CdTh5Te4 in P4/mmm by r2SCAN+rVV10 → shear modulus of elasticity 46 GPa, Young's modulus 117 GPa
ScMnC2 in P63/mmc by r2SCAN → shear modulus of elasticity 128 GPa, Young's modulus 309 GPa
Fe3Co3Ir2 in Amm2, #38 by r2SCAN → shear modulus of elasticity 86 GPa, Young's modulus 228 GPa
iron(III) titanate in C2/m, #12 by r2SCAN+U → shear modulus of elasticity 50 GPa, Young's modulus 133 GPa
TiFe3Co4 in P4/mmm, #123 by r2SCAN → shear modulus of elasticity 110 GPa, Young's modulus 276 GPa
Sc2NiCu in P4/mmm, #123 by r2SCAN → shear modulus of elasticity 41 GPa, Young's modulus 110 GPa
NaV3O5 in Cmcm, #63 by r2SCAN → shear modulus of elasticity 82 GPa, Young's modulus 210 GPa
ScCr2W2O3F9 in R32, #155 by r2SCAN+U → shear modulus of elasticity 19 GPa, Young's modulus 52 GPa
KSr2Ti2OsO9 in P-3m1, #164 by r2SCAN+U → shear modulus of elasticity 111 GPa, Young's modulus 279 GPa
KMn2P2 in I4/mmm, #139 by r2SCAN → shear modulus of elasticity 26 GPa, Young's modulus 60 GPa
Ru3O8 in Pmna, #53 by r2SCAN → shear modulus of elasticity 108 GPa, Young's modulus 272 GPa
Y6Co13Cu5 in R-3m, #166 by PBEsol → shear modulus of elasticity 47 GPa, Young's modulus 128 GPa
larnite (calcium orthosilicate) by r2SCAN → shear modulus of elasticity 57 GPa, Young's modulus 145 GPa; vs experiment: Ca2SiO4 (phase not stated): Young's modulus = 140 GPa
Sr4Mn2NCl9 in I-42m, #121 by r2SCAN+U+rVV10 → shear modulus of elasticity 16 GPa, Young's modulus 43 GPa
Li8Tl4Bi3Sb in P-3m1 by r2SCAN+rVV10 → shear modulus of elasticity 22 GPa, Young's modulus 54 GPa
Na4NbB3N6 in Im-3m, #229 by r2SCAN → shear modulus of elasticity 76.7 GPa, Young's modulus 196 GPa
GaSn2Sb in R3m, #160 by r2SCAN+rVV10 → shear modulus of elasticity 28 GPa, Young's modulus 70 GPa
KCu2H3S2O10 in C2/m, #12 by r2SCAN → shear modulus of elasticity 32 GPa, Young's modulus 80 GPa
NaBaCd2GeBi in P2_1/m, #11 by r2SCAN+rVV10 → shear modulus of elasticity 25 GPa, Young's modulus 61 GPa
Ni3Fe2O6 in C2/m by r2SCAN+U → shear modulus of elasticity 89 GPa, Young's modulus 227 GPa
Ta4CoC2 in Cmcm, #63 by r2SCAN → shear modulus of elasticity 137 GPa, Young's modulus 352 GPa
LiPbNdIrO6 in Pc by r2SCAN → shear modulus of elasticity 45 GPa, Young's modulus 118 GPa
Rh2PdPtIn2Sb2 in Pm by r2SCAN+rVV10 → shear modulus of elasticity 38 GPa, Young's modulus 105 GPa
Sn4Ge in Imma, #74 by r2SCAN → shear modulus of elasticity 28 GPa, Young's modulus 69 GPa
Li7Mn9Rh7O32 in Cm, #8 by r2SCAN+U → shear modulus of elasticity 64 GPa, Young's modulus 166 GPa
chromium disilicide in I4/mmm, #139 by r2SCAN → shear modulus of elasticity 191.3 GPa, Young's modulus 442 GPa; vs experiment: CrSi2 (P6222): shear modulus = 153.3 GPa (single crystal), Young's modulus = 347 GPa
Cs4(CN)I3 in R3m, #160 by r2SCAN → shear modulus of elasticity 4 GPa, Young's modulus 10 GPa
Mn2Pd3 in I4/mmm, #139 by r2SCAN → shear modulus of elasticity 63 GPa, Young's modulus 166 GPa
silver monobromide in F-43m, #216 by r2SCAN → shear modulus of elasticity 2 GPa, Young's modulus 7 GPa; vs experiment: AgBr (Fm-3m): Young's modulus = 24.7 GPa; AgBr (rocksalt, Fm-3m): shear modulus = 9 GPa
CuMgFeTiO5 in P2_1, #4 by r2SCAN+U → shear modulus of elasticity 41 GPa, Young's modulus 113 GPa
TiTa2Co9 in P4/mmm, #123 by r2SCAN → shear modulus of elasticity 92 GPa, Young's modulus 243 GPa
K2SrRu2O7 in I4/mmm by r2SCAN → shear modulus of elasticity 52 GPa, Young's modulus 133 GPa